First-principles data

| formula | theory | volume [Å³ per atom] | experiment |
|---|---|---|---|
| glaserite-type K1.5Na0.5SeO4 | MACE-MPA-0 (machine-learned potential) | 16.9 | volume = 16.29 Å³/atom (diffraction) |